First-principles data

CaLiP (P31m), Mg at the Li position, 1 in every 9 substituted | mBJ (remark: doubtful) | cell spin magnetic moment: 0.247 μ_B | largest atomic spin magnetic moment: 0.013 μ_B
zinc-blende CdS (F-43m), (110) surface, 6.3 Å film | GGA-PBEsol | VBM depth below vacuum: 6.0 eV [observed: CdS (phase not stated): ionisation energy = 6.7 eV (single crystal, (110) face, 1x1 surface)]
WMo2ReS8 (Pmm2), Bi substituting for Mo (site 2 of 2), 1 in 4 | PET-OMat-S (machine-learned potential) (remark: doubtful: it includes the strain energy of another functional's geometry) | substitutional energy: 6.2 eV
Al2CuRu (P4/mmm), (110) face, thickness t = 6.4 Å | GGA-PBEsol | mean nearest-neighbor separation: 2.548 Å | distance between the top and bottom atomic planes of the slab: 4.357 Å | shortest interatomic distance: 2.507 Å
zincblende magnesium selenide, (110) face, thickness t = 8.4 Å | MACE-MPA-0+D3(BJ) (machine-learned potential) | E_surf: 0.6 J m-2
MoTe2, sheet | SCAN | EA: 3.8 eV
ZnTe (zinc telluride), (110) face, thickness t = 17.2 Å | HSE | calculated band gap: 2.5 eV [observed: bulk ZnTe (cubic, F-43m): band gap = 2.28 eV (300 K, direct)]
Ni2BaP2 (I4/mmm) | SevenNet-0 (machine-learned potential) | enthalpy of formation: -0.8 eV atom⁻¹
L10 CuAu, (110) face, thickness t = 6.1 Å | DFT-LDA (remark: doubtful: it includes the strain energy of another functional's geometry) | E_surf: 1.6 J m-2
rock-salt lithium chloride (Fm-3m) | SCAN | cell volume per atom: 16 A^3/atom [observed: volume = 17.00 Å³/atom (diffraction)]
AlBNP (P-6m2), Ti at the Al position, +1.5% biaxial strain in the (0001) plane (indexed on the ordered cell), 12.5% Ti doping | DFT-LDA (remark: doubtful) | cell spin magnetic moment: 0.259 μ_B | largest atomic spin magnetic moment: 0.014 μ_B
Si4C3Ge (Amm2), neutral Ge antisite on the Si site (next to 2 C), 32-atom supercell, referenced to the pure elements | GGA-PBE | E_f: 1.0 eV
PbSn2SeTe2 (P3m1), (11-20) face, thickness t = 4.4 Å | GGA-PBEsol | EA: 3.7 eV
In3P2As (I-4m2) | PET-OMAD-S (machine-learned potential) | bulk modulus B_0: 61 GPa
GaYO3 (R3c) | r²SCAN (remark: doubtful: it includes the strain energy of another functional's geometry) | enthalpy of formation: -3.0 eV atom⁻¹
Au4SrBaO8 (I-4) | GGA-PBE (remark: doubtful) | reciprocal of the direction-averaged inverse hole effective mass: 2.726 m_e
BiSbS3, 2D sheet | r²SCAN | a-axis length: 3.931 Å | b lattice parameter: 7.223 Å | thickness between the outermost atoms: 6.491 Å
TiO2 (titanium dioxide) (Pnma), (001) face, thickness t = 9.0 Å | GGA-PBEsol | VBM depth below vacuum: 6.6 eV [observed: TiO2 (P42/mnm): ionisation energy = 7.57 eV (single crystal, (001) face, UPS work function plus XPS valence-band edge)]
cubic gallium nitride, (110) face, thickness t = 9.5 Å | GGA-PBE | EA: 4.1 eV [observed: GaN (P63mc): electron affinity = 4.11 eV]
ZnAu3 (Pm-3m), (111) face, thickness t = 4.6 Å | DFT-LDA (remark: doubtful: the k-mesh, or the interpolation on it, may be too coarse) | density of electronic states g(E) within roughly 0.2 eV on either side of the Fermi level: 0.494 states/eV per atom
NiCeAs (P6_3/mmc), (11-20) face, thickness t = 4.0 Å | GGA-PBEsol | E_surf: 1.5 J m-2
PdTe2 (palladium ditelluride) (Pa-3) | GGA-PBE | a-axis length: 6.690 Å
alpha-quartz SiO2 (P3221), (0001) surface, 7.3 Å film | r²SCAN | VBM depth below vacuum: 8.8 eV [observed: SiO2 (amorphous): ionisation energy = 9.4 eV]
ZrHfSi2 (P2_1/c), (100) face, thickness t = 12.2 Å | revPBE | density of electronic states g(E) within roughly 0.2 eV on either side of the Fermi level: 0.469 states/eV per atom
ZrHf2CN2 (I4/mmm) | r²SCAN | density of electronic states g(E) within roughly 0.4 eV on either side of the Fermi level: 0.223 states/eV per atom
Al3As2Sb (P3m1), (11-20) surface, 6.2 Å film | HSE | calculated band gap: 0.8 eV
PbSi2GeSn2 (P3m1) | GGA-PBEsol | enthalpy of formation: 0.2 eV atom⁻¹
Ni7PdGe4Si4 (Pm), neutral Ge-site vacancy (next to 6 Ni and 2 Si), 32-atom simulation cell | GGA-PBEsol | density of electronic states g(E) within roughly 0.4 eV on either side of the Fermi level: 0.314 states/eV per atom
SnHfS4 (P2_1), (100) face, thickness t = 18.6 Å | r²SCAN (remark: doubtful: it includes the strain energy of another functional's geometry) | E_surf: 0.5 J m-2
CdMg3Ti2Zr2 (I4mm), Ta at the Zr position (site 2 of 2), x_Ta = 25% | GGA-PBEsol | density of electronic states g(E) within roughly 0.4 eV on either side of the Fermi level: 0.721 states/eV per atom
Mo2Zr (I4_1/amd), neutral Zr-site vacancy, 24-atom supercell at -0.8% (001) epitaxial strain | optB88-vdW | density of electronic states g(E) within roughly 0.4 eV on either side of the Fermi level: 0.865 states/eV per atom
MgV2O6 (magnesium metavanadate) (C2/m), (110) face, thickness t = 13.0 Å | GGA-PBEsol | calculated band gap: 2.2 eV